Simulation summary

r²SCAN run on ordered InGa0.5Al0.5S3 (space group P-6m2, #187), at a pressure of 1 GPa finished: atomic volume = 21 Å³ per atom
rigid-ion Morse (force field) run on MgZn2O3 (space group Cmc2_1, #36), ordering with Cmc21 symmetry, 56% of pairs unlike finished: atomic volume = 12 Å³ per atom
PET-OMat-S (machine-learned potential) run on LiLaPbP2 (space group Pmmm) (remark: without LO-TO splitting) finished: highest optical phonon frequency at Γ = 342 cm-1
PBE+U run on FeSbO4 (space group I41md) finished: ΔH_f = -1.8 eV per atom
mBJ run on ordered Zr0.6Hf0.4O2 (space group C2/m, #12) (remark: doubtful) finished: hole effective mass (harmonic mean over directions) = 0.766 m0
r²SCAN run on Ga2CS (space group P3m1, #156), +1% (0001) biaxial strain finished: atomic volume = 16 Å³ per atom
PBE run on CuPt-ordered GaP0.5As0.5, +1.5% (11-20) biaxial strain finished: atomic volume = 23 Å³ per atom
revTPSS run on Ga2AlAs2Sb (space group Imm2), +2.25% uniaxial strain along [100] finished: theoretical bandgap = 0.5 eV
PBEsol run on ordered In0.75Ga0.25AlO3 (space group R3, #146), at a pressure of 20 GPa finished: theoretical smallest valence-to-conduction band gap at the same k-point = 3.106 eV
HSE06 run on Ge3Si (space group P3m1) finished: theoretical bandgap = 0.6 eV
PBE run on zincblende indium bismuthide, -1.6% (110) biaxial strain finished: theoretical bandgap = 0.0 eV
PBE run on ordered Sn0.25Si0.625Ge0.125 (space group P3m1, #156), -0.5% uniaxial deformation along [11-20] finished: D(E) averaged from about 0.2 eV below to about 0.2 eV above E_F = 0.063 states/eV per atom
PBE+D3(BJ) run on Pt3S2Se4 (space group C2/m, #12) finished: ΔH_f = -0.4 eV per atom
r²SCAN run on Ta5NbN3 (space group Cm), +2% biaxial strain in the (001) plane finished: lattice parameter a = 5.393 Å, b-axis length = 9.359 Å, cell length c = 4.862 Å, theoretical density = 14.07 g/cm³, average distance from each atom to its closest neighbor = 2.164 Å, d_min(N–first shell) = 2.157 Å
CHGNet 0.3.0 (machine-learned potential) run on gray antimony (Sb) finished: atomic volume = 31 Å³ per atom; vs experiment: volume 30.21 Å³/atom (299 K, diffraction)
PBEsol run on FeCoPt (space group C2/m, #12), +2% (100) biaxial strain finished: maximum first-shell Fe–neighbour separation r_max = 2.694 Å, strain perpendicular to the (100) plane = -1.571 %
PET-OMAD-S (machine-learned potential) run on CaPbCl4 (space group P4/nmm, #129) (remark: doubtful: it includes the strain energy of another functional's geometry) finished: ΔH_f = -1.6 eV per atom
RPBE run on wurtzite GaAs (space group P63mc) finished: relative energy vs. the sphalerite-type polymorph = 13.72 meV/atom
PBE run on In4GaPAs4 (space group I4mm) finished: lattice parameter a = 3.992 Å, cell length c = 28.29 Å, theoretical density = 6.334 g/cm³, average distance from each atom to its closest neighbor = 2.742 Å, d_min(As–first shell) = 2.699 Å, maximum first-shell As–neighbour separation r_max = 3.016 Å
LDA run on cubic perovskite cesium zinc trifluoride finished: bulk modulus K = 93 GPa
PBEsol run on YSc2B3N6 (space group C2) finished: theoretical density = 3.208 g/cm³, average distance from each atom to its closest neighbor = 1.545 Å, lattice parameter a = 5.491 Å, b-axis length = 10.91 Å, cell length c = 5.638 Å, lattice angle β of the conventional cell = 115.1 deg
r²SCAN run on ordered W0.75Mo0.25Ge0.75Si1.25 (space group P4mm, #99) (remark: doubtful: it includes the strain energy of another functional's geometry) finished: ΔH_f = -0.2 eV per atom
PET-OMat-S (machine-learned potential) run on manganese disulfide (MnS2) (space group Pnma, #62) (remark: doubtful: it relaxed to a cell whose proportions differ from the given one's by over 8%) finished: atomic volume = 17 Å³ per atom; vs experiment: MnS2 (Pa-3): volume 18.76 Å³/atom (diffraction)
PBE+D3(BJ) run on Hf2P3I3 (space group Pm, #6), +2% (001) biaxial strain finished: maximum first-shell P–neighbour separation r_max = 2.218 Å, strain perpendicular to the (001) plane = -1.519 %